First-principles data

| Compound | Space group | System | Theory | Remark | Result | measured |
|---|---|---|---|---|---|---|
| ordered ZrS₁.₅Te₀.₅ | Pmn2₁, #31 | - | rVV10 | - | mean atomic volume 26 Å^3/atom | - |
| ZnPbF₆ | R3̄, #148 | +2% uniaxial deformation along [11̄00] | DFT (PBEsol) | without LO-TO splitting | maximum zone-center phonon frequency (no LO-TO splitting) 523 cm⁻¹ | - |
| SnTiO3 | P21/m | - | DFT (PBEsol) | without LO-TO splitting | maximum zone-center phonon frequency (no LO-TO splitting) 770 cm⁻¹ | SnTiO3 (R-3): highest zone-centre phonon 706 cm⁻¹ (powder, 300 K, Raman) |
| CaPd₇ | Fm3̄m, #225 | - | SG4 | - | mean atomic volume 15 Å^3/atom | - |
| NbCu2Pt | P4/mmm | - | r2SCAN meta-GGA | - | DOS near EF (about ±0.2 eV) 1.076 states/eV per atom; mean Fermi speed 3.428 10⁵ m/s; ħω_p (directional average) 5.767 eV; ab-plane unscreened plasma frequency 6.202 eV; orientationally averaged ρλ figure of merit 6.436 10⁻¹⁶ Ω m²; in-plane ρλ product 5.819 10⁻¹⁶ Ω m² | - |
| TlSiS₃ | P3̄1m, #162 | under biaxial strain of +0.5% in the (0001) plane | rVV10 | - | computed energy band gap 0.0 eV | - |
| YbAgRuSi₂ | F222, #22 | - | HSE06 hybrid DFT | - | computed energy band gap 0.0 eV | - |
| Zr2AuAg | P4mm | - | WC | - | formation enthalpy -0.4 eV atom⁻¹ | - |